strontium orthogermanate (space group Fddd, no. 70) / DFT-r2SCAN / mean atomic volume: 16.0 Å³/atom
O5SiZn2 (space group Imm2, no. 44), (101) face / DFT-r2SCAN / surface formation energy: 0.71 J m⁻²
CaCd2S4Zn (space group Pc, no. 7) / DFT-HSE06 / calculated direct gap Eg^dir: 2.98 eV / calculated band gap with SOC: 2.96 eV
ThCu4Cd (space group F-43m), (211) surface / DFT-r2SCAN / surface formation energy: 1.57 J m⁻²
Mg2SiO4 (space group Fd-3m), (100) surface / DFT-r2SCAN / surface formation energy: 1.61 J m⁻²
OsSeS (space group Pca21) / DFT-r2SCAN / calculated energy band gap: 0.00 eV
Rh2V (space group Immm, no. 71) / DFT-r2SCAN / mean atomic volume: 13.5 Å³/atom
MoN6Zr3 (space group Ia-3, no. 206), (110) face / DFT-r2SCAN / surface formation energy: 1.21 J m⁻²
Sr2YCu3O7 (space group Pmmm) / DFT-r2SCAN / crystallographic density Dx: 5.83 g/cm^3 / ΔE vs. competing phases: 19 meV atom⁻¹ / energy of cohesion: 5.10 eV atom⁻¹ / Fermi-level density of states: 0.18 per eV per atom
Ba18BiMo6O54Y11 (space group C2/m, no. 12) / DFT-r2SCAN / crystallographic density Dx: 6.07 g/cm^3 / ΔE vs. competing phases: 25 meV atom⁻¹ / energy of cohesion: 6.11 eV atom⁻¹
ATO-type aluminium phosphate / DFT-r2SCAN / mean atomic volume: 17.6 Å³/atom [experiment: AlPO4 (P3121): volume 12.89 Å³/atom (diffraction)]
Li7N8Zn8 (space group F-43m, no. 216) / DFT-r2SCAN / total magnetic moment per atom: 0.00 μB/atom